Calculated properties

PBE+U predicts that SrLaNiO4 (space group Cmcm) has a maximum local spin moment of 1.410 Bohr magnetons.
r2SCAN meta-GGA gives Sr3CoTaO7 (space group Aea2) a maximum local spin moment of 2.880 Bohr magnetons.
mBJ gives ScNiBi (space group F-43m) (at the lattice parameters of ScNiSb) a maximum local spin moment of 0.000 Bohr magnetons.
r2SCAN meta-GGA gives Ba3Cr4O9 (space group R-3) a maximum local spin moment of 2.820 Bohr magnetons.
GGA-PBEsol gives MgMnO3 (space group R-3) a maximum local spin moment of 2.650 Bohr magnetons. In the lab, MgMnO3 (R-3) shows an ordered moment of 2.527 μB (for Mn, 3 K, powder neutron diffraction).
PBE+U predicts that super-tetragonal BiFeO3 (remark: not the ground state) has a maximum local spin moment of 4.098 Bohr magnetons. As measured, BiFeO3 (rhombohedrally distorted perovskite, R3c) has an ordered moment of 4.11 μB (single crystal, for Fe).
PBE+U predicts that Sn2MnO4 (space group Fd-3m) has a maximum local spin moment of 4.590 Bohr magnetons.
PW91 predicts that V3GaO6 (space group R3) has a maximum local spin moment of 1.044 Bohr magnetons.
GGA-PBE gives MgLa2Ni2 (space group P4/mbm) a maximum local spin moment of 0.000 Bohr magnetons.
PBE+U predicts that TlGeVO5 (space group C2/c) has a maximum local spin moment of 1.090 Bohr magnetons.
DFT-LDA predicts that Ca2TiMnO6 (space group P4/mmm) (under 8 GPa pressure) (remark: not the ground state) has a maximum local spin moment of 2.439 Bohr magnetons.
PBE+U predicts that NaCoGe2O6 (space group C222) has a maximum local spin moment of 3.030 Bohr magnetons.